DFT results

MgCdSnS3 [P3m1] (using the MgPbSnS3 cell parameters) was studied in HSEsol, where its theoretical minimum direct energy gap equals 1.696 eV.
BeHgCdSe3 [Imm2] was studied in PBE0, where its theoretical minimum direct energy gap equals 1.913 eV.
Within GGA-PBEsol, LiZrPdIn [F-43m] (using the LiTiPdIn cell parameters) is found to have a theoretical minimum direct energy gap of 1.240 eV.
corundum-type indium sulfide was studied in HSE, where its theoretical minimum direct energy gap equals 1.647 eV. Measurements on In2S3 (β, I41/amd) find a smallest direct gap of 2.03 eV (300 K, optical).
Within optB88-vdW+U, CdZn5SSe5 [Cm] is found to have a theoretical minimum direct energy gap of 1.364 eV.
Mg2CdO3 [P42/mmc] (using the Mg2ZnO3 cell parameters) was studied in r2SCANh, where its theoretical minimum direct energy gap equals 2.565 eV.
Cs2PbCl2At2 [I4/mmm] (+2% uniaxial strain along [110], other dimensions held) was studied in GGA-PBEsol, where its theoretical minimum direct energy gap equals 2.140 eV.
chalcopyrite zinc tin nitride was studied in M06-SX, where its theoretical minimum direct energy gap equals 1.605 eV.
Within HSE, ordered Hf0.5Zr0.5SnS4 [I-4m2] is found to have a theoretical minimum direct energy gap of 2.097 eV and a hole effective mass (harmonic mean over directions) of 0.645 m_e.
Within HISS, wurtzite CdO [P63mc] (+4.5% biaxial strain in the (10-10) plane) is found to have a theoretical minimum direct energy gap of 1.790 eV, a strain-induced change in total energy of 22.12 meV/atom and an average in-plane normal stress (+ tensile, − compressive) of 5.178 GPa. Experiment gives CdO (Fm-3m) a smallest direct gap of 2.26 eV (polycrystal, optical, degenerate n-type, annealed at 900 C, Burstein-shifted, photocurrent spectroscopy).
Sr4CdO5 [I4/mmm] was studied in HSE, where its theoretical minimum direct energy gap equals 3.341 eV.
Within r2SCAN0, HgCdSe2 [Cm] (on the lattice of HgCdS2) is found to have a theoretical minimum direct energy gap of 1.837 eV.
Within HSE12s, Ga5Al2As4Sb3 [R3m] is found to have a theoretical minimum direct energy gap of 0.348 eV.
Within GGA-PBEsol, magnesium zirconate [R32] is found to have a theoretical minimum direct energy gap of 3.518 eV.
Within HSE06+D3(BJ), tin diselenide [P-4m2] is found to have a theoretical minimum direct energy gap of 1.386 eV. As measured, SnSe2 (CdI2 type, P-3m1) has a smallest direct gap of 1.97 eV (single crystal, 77 K, allowed direct transitions, optical absorption edge).
RbNaTeCl6 [P312] was studied in vdW-DF-cx, where its theoretical minimum direct energy gap equals 3.180 eV.
Al2SSe2 [Cm] (using the Ga2SSe2 cell parameters) was studied in GGA-PBEsol, where its theoretical minimum direct energy gap equals 1.191 eV.
Ba2SrNBi [P4/mmm] was studied in HSE, where its theoretical minimum direct energy gap equals 0.279 eV.
Within r2SCAN50, KNa2Sb [R3m] is found to have a theoretical minimum direct energy gap of 2.413 eV. Experiment gives KNa2Sb (cubic, AlCu2Mn type, Fm-3m) a band gap of 1.0 eV (p-type).
Within r²SCAN, CdAlAsSe [R3m] (-3% equibiaxial strain in (0001)) is found to have a theoretical minimum direct energy gap of 1.520 eV.
RuIn3 [P42/mnm] (under uniaxial strain of +2.4% in the [110] direction, other dimensions fixed) was studied in vdW-DF, where its theoretical minimum direct energy gap equals 0.437 eV.
Within DD-RSH-CAM+SOC, Cs3H2F [Immm] (+1.5% biaxial strain in the (001) plane, other dimensions held) is found to have a theoretical minimum direct energy gap of 5.519 eV.
Within optPBE-vdW, CaPb2SnTe4 [P2/m] (under uniaxial strain of +2.4% in the [001] direction, other dimensions fixed) is found to have a theoretical minimum direct energy gap of 0.799 eV.
Within revPBE0, GaN [P63/mmc] is found to have a theoretical minimum direct energy gap of 3.772 eV. In experiments on GaN (wurtzite, P63mc), the band gap is 3.4 eV (optical).